compound; symmetry; case; theory; remark; result; measured
C₉H₅N; P1̄; +1.5% biaxial strain parallel to (001), zero out-of-plane strain; r²SCAN+D3(BJ); doubtful: a control may not isolate what it is meant to, or may not be quite as described; computed minimum direct band gap 3.173 eV; -
Sr₈SnPbO₁₂; R3̄; -; DD-r²SCANH; -; "computed minimum direct band gap 4.879 eV; optical transition energy (median) 11.07 eV"; -
C18H10Te2; P21/c; -; HSE06+D3(BJ); -; "computed minimum direct band gap 2.765 eV; reciprocal of the direction-averaged inverse hole effective mass 2.223 m_e; shear modulus (VRH average) 4.60 GPa; Hill Young's modulus EH 12.17 GPa; Poisson's ratio (Hill) 0.323"; -
NaCd₂InS₄; Cm; -; HSE12; -; "computed minimum direct band gap 2.600 eV; optical transition energy (median) 7.353 eV"; -
ordered CaS₀.₈Se₀.₂; C2/m; +0.75% shear deformation between [001] and [010]; DFT-LDA; -; computed minimum direct band gap 2.631 eV; -
Ca₃PClBr₂; P4/mmm; -; r²SCAN; -; computed minimum direct band gap 2.025 eV; -
C₁₀H₁₂P₂O₄; P1̄; -; HSE06+D3(BJ); -; "computed minimum direct band gap 4.852 eV; reciprocal of the direction-averaged inverse hole effective mass 2.223 m_e"; -
RbAuTeSe₂; C2/c; -; GGA-PBEsol; -; computed minimum direct band gap 0.861 eV; -
ordered GaSe₀.₅S₀.₅; Cm; -; vdW-DF2; -; computed minimum direct band gap 1.764 eV; -
Sr₃Bi₂Se₆; R3̄m; -; TASK; -; computed minimum direct band gap 1.616 eV; -
LiCa₄TaNb₂O₁₂; I4/mmm; -; HSE; -; computed minimum direct band gap 4.248 eV; -
C18H10S4; P-1; at 6 GPa; HSE06+D3; -; computed minimum direct band gap 1.327 eV; -
Mg₂CdO₃; P2/m; -; HSE; -; "computed minimum direct band gap 3.204 eV; optical transition energy (median) 11.00 eV"; -
BaZn₂As₂; P3̄m1; +2% biaxial strain parallel to (0001), zero out-of-plane strain; TPSSh; -; "computed minimum direct band gap 0.765 eV; optical transition energy (median) 3.800 eV"; -
bismuth disulfide (BiS₂); C2/m; uniaxial strain ε = -1.6% along [001]; evGW0@r²SCAN; -; computed minimum direct band gap 1.754 eV; -
Mg₄Zn₃CdSe₈; C2; uniaxial strain ε = +3% along [001]; HSE; -; "computed minimum direct band gap 2.740 eV; reciprocal of the direction-averaged inverse hole effective mass 0.434 m_e; strain-induced change in total energy 3.975 meV per atom; σ (uniaxial, tension positive) 1.623 GPa"; -
InAl5PAs5; Pmm2; -; GGA-PBEsol; -; computed minimum direct band gap 1.275 eV; -
Zr2Br5Cl; Amm2; -; HISS; -; computed minimum direct band gap 1.348 eV; -
TiPt₂S₃Se₃; R3; keeping the TiSn₂S₃Se₃ lattice; HSE; -; computed minimum direct band gap 1.686 eV; -
BaMgAg₂V₂O₈; P3̄; uniaxial strain ε = -1.6% along [0001]; HSE; -; computed minimum direct band gap 4.687 eV; -
Tl₂Ga₂S₃Se; R3m; -; MS0; -; computed minimum direct band gap 0.494 eV; -
In2HfBr2I4; C2/m; +3% biaxial strain in the (100) plane, other dimensions held; HSE; -; "computed minimum direct band gap 2.989 eV; strain-induced change in total energy 3.702 meV per atom; avg. in-plane stress (+ = tension) 0.428 GPa"; -
SnPtS2Se2; Pm; on the lattice of TiPtS2Se2; HSE12s; -; computed minimum direct band gap 1.375 eV; -
Ag₂CdSnTe₄; I4̄2m; uniaxial strain ∥ [001]: +2%, transverse dimensions constant; M11; -; "computed minimum direct band gap 4.480 eV; optical transition energy (median) 8.446 eV"; -
K₂PtC₆N₆; P3̄1m; -; evGW@r²SCAN; -; computed minimum direct band gap 10.35 eV; -
CH₅NO₂; Pc; pressure: 2 GPa; DD-RSH-CAM; -; computed minimum direct band gap 9.689 eV; -
CdZnSSe; R3m; +1.12% shear deformation between [11̄00] and [0001]; HSE; -; computed minimum direct band gap 1.798 eV; Cd0.5Zn0.5S0.5Se0.5 (wurtzite, P63mc): band gap 2.43 eV (film, 300 K, optical transmission)
Pb₃ZnSTe₃; R3m; -; vdW-DF-cx; -; computed minimum direct band gap 1.058 eV; -
TiSn₃S₇Se; R3m; uniaxial strain ε = +2% along [0001]; r²SCAN; -; computed minimum direct band gap 0.815 eV; -
BiPSe₃; P2₁/m; keeping the BiAsSe₃ lattice; HSE; -; "computed minimum direct band gap 1.074 eV; reciprocal of the direction-averaged inverse hole effective mass 0.404 m_e"; -
YPS (Y₂Si₂O₇); Fd3̄m; uniaxial strain ε = -1% along [110]; HSE12s; -; computed minimum direct band gap 7.170 eV; -
Rb₂HfClBr₅; I4mm; -; DD-RSH-CAM; -; computed minimum direct band gap 5.938 eV; -